Simulation summary

1. Te (P3121), +1% uniaxial strain along [0001], other dimensions held: WC calculated lowest direct bandgap 0.426 eV; vs observed: unstrained Te (P3121): band gap 0.33 eV (298 K)
2. hafnium disilicide (HfSi2) (P6_422, #181), on the lattice of TaSi2: PBEsol intrinsic resistivity at 300 K 12 μΩ-cm; vs observed: unstrained HfSi2 (Cmcm): resistivity 50 μΩ cm (295 K)
3. Cu2 Fe1 Pd1 (P4mm, #99): r²SCAN+rVV10 mean atomic volume 12 Å³ per atom
4. Ba1 Br1 Se1 (Immm, #71): HSE03 calculated band gap 2.4 eV
5. ordered Rb0.5K0.25Na0.25AuSe0.5S0.5 (Imm2, #44): WC calculated band gap 1.6 eV
6. Hf3Ge3N8 (R-3m), -3% biaxial strain in the (11-20) plane: PBE0 calculated lowest direct bandgap 3.434 eV
7. ordered Mg0.75Cd0.25S (P-4m2, #115): r2SCAN frequency of the lowest Γ-point optical mode (negative values denote imaginary frequencies) 62.69 cm-1
8. ordered In0.6Ga0.4P (Imm2, #44): r2SCAN (remark: without LO-TO splitting) highest-frequency Γ mode without LO–TO splitting 366 cm-1
9. vacancy-ordered double perovskite Cs2RuBr6: r²SCAN+SOC net magnetization 0.2 μ_B/atom
10. F2 La1 S2 Sb1 (Pmn2_1, #31): r²SCAN+rVV10 orientationally averaged effective hole mass (harmonic average) 1.249 mₑ
11. Zn2Cd2SSe2Te (Amm2): BEEF-vdW conduction-band effective mass 0.07 mₑ
12. CsLiMgS2 (C2/m): PBEsol frequency of the lowest Γ-point optical mode (negative values denote imaginary frequencies) 43.50 cm-1
13. As1 Bi1 Sb2 Y4 (Cmmm, #65): r2SCAN longest center-to-vertex distance in the Bi coordination polyhedron 3.165 Å
14. Ge1 Se4 Sr2 (Ama2, #40), -2.25% biaxial strain in the (001) plane, other dimensions held: HSE06 calculated lowest direct bandgap 2.629 eV; vs observed: unstrained Ge1 Se4 Sr2 (Ama2): band gap 2.0 eV (optical)
15. CdMg2STe2 (C222): SOGGA orientationally averaged effective hole mass (harmonic average) 0.463 mₑ
16. Ag1 Ga1 Ti1 (Amm2, #38): r²SCAN+SOC mean atomic volume 16 Å³ per atom
17. ordered PbS0.2Se0.2Te0.6 (R3m, #160): LDA E_f -0.4 eV atom⁻¹
18. In9 Mo2 Nb1 (Fmmm, #69): HSE06 electronic DOS in a window of about ±0.4 eV centered on the Fermi energy 0.166 states/eV per atom, spin polarization P close to the Fermi level 27.19 %, max. atomic spin moment ms 1.176 Bohr magnetons, mixing energy relative to MoIn3 and NbIn3 in the I4/mmm structure 5.110 meV per atom
19. Al1 O6 Pb2 Ta1 (Fm-3m, #225): SevenNet-l3i5 (machine-learned potential) bulk modulus B 177 GPa
20. Co1 Ni1 Pt2 (P4/mmm, #123): MACE-MPA-0 (machine-learned potential) mean atomic volume 14 Å³ per atom
21. Al5 Cu1 Rh2 (Pm, #6): optB88-vdW electronic DOS in a window of about ±0.2 eV centered on the Fermi energy 0.273 states/eV per atom
22. Ag2CuAuGa8 (I4/mmm): BEEF-vdW calculated band gap 0.0 eV
23. Mg1 Ti5 (P-6m2, #187), at 10 GPa: optB88-vdW mean atomic volume 16 Å³ per atom
24. Pt1 Ru7 (P-6m2, #187): r2SCAN phonon-limited basal-plane resistivity at room temperature 9.801 μΩ-cm, c-axis resistivity due to electron-phonon scattering at room temperature 17.02 μΩ-cm, λe-ph 0.538, electron mean free path (EMFP) at room temperature 5.728 nm